Calculated properties

Within DFT-r2SCAN, CuS in F$\bar{4}$3m, cubic is found to have a volume per atom of 17.2 Å³ per atom. Measurements on CuS (P63/mmc) find a volume of 17.04 Å³/atom (diffraction). Within revPBE0, Mg2SeTe in P3m1 (at 4.5 GPa) is found to have a volume per atom of 27.6 Å³ per atom. Within PBEsol+U, MgCd2Zn2Te5 in R3m is found to have a volume per atom of 31.4 Å³ per atom. Within DFT-PBEsol, Ba$_3$OS$_2$Se$_2$Si in Cm, monoclinic is found to have a volume per atom of 28.2 Å³ per atom. CoPd$_5$ in P$\bar{6}$2m, hexagonal (ε$_{biax}$ = +1.5% in the (10$\bar{1}$0) plane) was studied in DFT-HSE06 (remark: doubtful: the cells may be in different spin or electronic states, so their differences needn't come from the stated change), where its volume per atom equals 15.0 Å³ per atom. Within optPBE-vdW, Ba$_3$Hf$_3$P$_4$Sb$_2$ in P$\bar{1}$, triclinic is found to have a volume per atom of 27.3 Å³ per atom. CuZn2GaTe4 in I-42m was studied in DFT-r2SCAN, where its volume per atom equals 27.9 Å³ per atom. Within DFT-r2SCAN, InPt$_2$Ti in Fm$\bar{3}$m, cubic is found to have a volume per atom of 16.7 Å³ per atom.